When zinc-blende GaSb (under biaxial strain of -4.5% in the (111) plane, other dimensions fixed) is calculated with CHGNet 0.3.0+D3(BJ) (machine-learned potential), the E$_{strained}$ − E$_{unstrained}$ is 43.44 meV/atom and the direction-averaged in-plane stress σ$_{ip}$ (positive for tension) is -7.039 GPa.
We ran PBE+D3(BJ) on ordered TiS$_{1.75}$Se$_{0.25}$ (space group Pm) and found that its density of states within about 0.4 eV of the Fermi energy is 0.235 states/eV per atom.
When Sr2ZrPbO6 (space group P4/mmm) is calculated with LDA, the conduction-band effective mass is 0.32 m_0.
When CrGa4 (space group C2/m) is calculated with GGA-PBE, the formation energy is 0.06 eV/atom.
We ran CHGNet 0.3.0 (machine-learned potential) on RhPt (space group P4/mmm) and found that its cell volume per atom is 14.9 Å3/atom.
We ran r2SCAN+rVV10 on RuO$_{4}$ (space group C2/c) (at 2 gigapascals) and found that its cell volume per atom is 13.1 Å3/atom.
When ZrTaCoSi2 (space group I-4m2) (-1% biaxial strain in the (001) plane) is calculated with PET-OMat-S (machine-learned potential), the E$_{strained}$ − E$_{unstrained}$ is 2.866 meV/atom and the direction-averaged in-plane stress σ$_{ip}$ (positive for tension) is -3.034 GPa.
When Mn$_{2}$PtGa (space group Pmmm) (uniaxially strained by +2% along [010]) is calculated with LDA (VWN), the theoretical electronic band gap is 0.00 eV.
We ran GGA-PBE on NbW$_{2}$Mo$_{2}$ (space group Fmmm) and found that its longest W bond length in the first coordination shell is 3.248 Å.
We ran r²SCAN on perovskite-type RbNbO3 (space group Amm2) (-4.5% biaxial strain in the (001) plane) and found that its theoretical electronic band gap is 2.71 eV.
When Ruddlesden–Popper LiLaTiO$_{4}$ (ε$_{biax}$ = -2.25% in the (001) plane) is calculated with GGA-PBE, the cell volume per atom is 12.4 Å3/atom. Experiment gives unstrained LiLaTiO4 (P4/nmm) a volume of 12.28 Å³/atom (diffraction).
We ran PET-OMat-S (machine-learned potential) on 4H-ZnS (space group P63mc) (started as P63mc (form 1)) and found that its formation energy is -0.82 eV/atom. Experiment gives ZnS (F-43m) a formation enthalpy of -206.1 kJ/mol, or -1.068 eV/atom.